First-principles data

Calculations on BaNCSCl [No. 11] (+3% [010] uniaxial strain) with DFT-PBE yield a softest optical mode frequency at q = 0 (negative if unstable) of 56.04 cm-1, an average ε∞ of 3.307 and an isotropically averaged refractive index n(λ → ∞) of 1.818.
Calculations on Mg2VO4 [Fd-3m] (spins ferromagnetic) with LAK (remark: doubtful: it includes the strain energy of another functional's geometry) yield a ΔHf of -2.9 eV atom⁻¹.
Calculations on Ga5AlP6 [No. 8] ((001)-plane biaxial strain: -1%) with DFT-PBEsol yield a calculated energy band gap of 1.4 eV.
With DFT-r2SCAN, we obtain for MgAl2ZrO6 [No. 123] a calculated energy band gap of 2.3 eV.
With PET-OMAD-S (machine-learned potential), we obtain for CsCl-type LaZn ((111)-plane biaxial strain: -1%) an energy relative to the unstrained structure of 1.577 meV/atom and an average in-plane stress (tensile positive) of -1.026 GPa.
With PBE0@PBE, we obtain for a free-standing 2D crystal of Sb4SeTe5 (+0.5% equibiaxial in-plane strain) a VBM depth below vacuum of 5.5 eV.
Measurements on NbP (non-centrosymmetric tetragonal, I41md) find a band gap of 0 eV (metallic, no gap). Calculations on niobium phosphide [No. 216] with DFT-HSE06 yield a calculated energy band gap of 0.0 eV.
Calculations on baddeleyite-type titanium dioxide [No. 14] with DFT-PBEsol yield a min. NN distance for Ti of 1.866 angstrom.
With DFT-PBEsol, we obtain for HfZr2TiO8 [I-42m] (-1.5% uniaxial strain along [100]) an effective mass of electrons of 2.98 m_e.
With DFT-r2SCAN, we obtain for Nb3Ru2Al7 [No. 69] ((100)-plane biaxial strain: -1.5%) a DOS within ~0.4 eV of EF of 0.646 states/eV per atom, an energy relative to the unstrained structure of 7.406 meV/atom and an average in-plane stress (tensile positive) of -4.872 GPa.
With PET-OMat-S (machine-learned potential), we obtain for Pt4GeSi3 [Pm] (+1% biaxial strain in the (010) plane) a mean atomic volume of 16 Å³ per atom.
Experimentally, unstrained BN (hexagonal, P63/mmc) has a band gap of 5.97 eV (bulk). Calculations on h-BN [P63/mmc] (+3% biaxial strain in the (0001) plane) with HSE06@PBE yield a calculated energy band gap of 4.5 eV.
In the lab, unstrained BaZrO3 (cubic perovskite, Pm-3m) shows a highest zone-centre phonon of 516 cm⁻¹ (single crystal, infrared reflectivity with Kramers-Kronig analysis). With DFT-PBE, we obtain for cubic barium zirconate ((001)-plane biaxial strain: -1.5%) (remark: without LO-TO splitting) an ω_max(Γ) of 516 cm-1.
With SevenNet-l3i5+D3(BJ) (machine-learned potential), we obtain for half-Heusler ScPdSb ((110)-plane biaxial strain: +0.75%) a mean atomic volume of 21 Å³ per atom.
Calculations on WMo [Cmmm] (+1% biaxial strain in the (100) plane) with DFT-PBEsol yield a calculated energy band gap of 0.0 eV.
With PET-OMat-S (machine-learned potential), we obtain for C54 RuAl2 a compression modulus of 164 GPa.
With DFT-PBEsol, we obtain for Sr2ZrSnO6 [No. 25] a mean atomic volume of 14 Å³ per atom.
Calculations on awaruite (Ni3Fe) with DFT-PBE (remark: without LO-TO splitting) yield an ω_max(Γ) of 270 cm-1.
Calculations on a sheet of HfZrSiGeTe8 (+1% uniaxial strain along a shortest lattice vector) with revPBE yield a conduction band minimum below the vacuum level of 3.9 eV.
With DFT-r2SCAN, we obtain for SnSi5 [Imm2] (on the lattice of GeSi5) a calculated min. direct gap of 0.605 eV.
Calculations on Sr3FeN3 [No. 176] with DFT-PBEsol (remark: not the ground state) yield a mean atomic volume of 18 Å³ per atom.
With DFT-PBE, we obtain for RhCoPd2 [No. 12] a net magnetic moment μ of 0.9 μ_B/atom.
Calculations on WMoSe4 [No. 59] ((010)-plane biaxial strain: +0.5%) with PET-OMat-S+D3(BJ) (machine-learned potential) yield a mean atomic volume of 20 Å³ per atom.
Calculations on a sheet of Nb2S3Te with DFT-r2SCAN (remark: doubtful) yield a work function φ of 5.3 eV.
With DFT-PBE, we obtain for Pb2HfTiO6 [Pmm2] a cell parameter a of 4.054 angstrom, a lattice parameter b of 8.011 angstrom, a c of 4.288 angstrom, a crystallographic density Dx of 8.785 g/cm^3, a mean nearest-neighbour distance of 2.054 angstrom and a min. NN distance for Pb of 2.504 angstrom.
With HSEsol, we obtain for manganese silicon nitride [No. 8] (-4.5% [001] uniaxial strain) a net magnetic moment μ of 0.0 μ_B/atom.
Calculations on fcc scandium dihydride with DFT-r2SCAN yield an elastic stiffness coefficient c44 of 86.95 GPa, a Hill-averaged Poisson ratio of 0.202, a polycrystalline P-wave velocity of 8.397 km/s, a polycrystalline transverse sound velocity of 5.134 km/s and a Debye characteristic temperature from elastic data of 809.8 K.
Calculations on ScAlB2N4 [No. 6] (at the lattice parameters of GaAlB2N4) with DFT-PBE yield a softest optical mode frequency at q = 0 (negative if unstable) of 190.1 cm-1, an average ε∞ of 6.225 and an isotropically averaged refractive index n(λ → ∞) of 2.495.
Calculations on ditungsten nitride [No. 162] with DFT-PBE yield a DOS within ~0.2 eV of EF of 0.535 states/eV per atom.
Calculations on Ca2AuAs [No. 225] with DFT-PBEsol yield a cell parameter a of 7.150 angstrom, a crystallographic density Dx of 6.397 g/cm^3, a mean nearest-neighbour distance of 3.096 angstrom, a shortest Au–neighbor distance in the first coordination shell of 3.096 angstrom and a first-shell Au bond distance (max.) of 3.096 angstrom.
With DFT (LDA), we obtain for BaSrZrHfO6 [Pmmm] a mean atomic volume of 14 Å³ per atom.
As measured, MoTe2 (2H (α), P63/mmc) has a density of 7.8 g/cm³. Calculations on MoTe2 [Pa-3] with DFT-PBEsol yield a crystallographic density Dx of 7.943 g/cm^3, a mean nearest-neighbour distance of 2.746 angstrom, a cell parameter a of 6.647 angstrom and an average distance from the Mo site to its 6 nearest neighbors of 2.746 angstrom.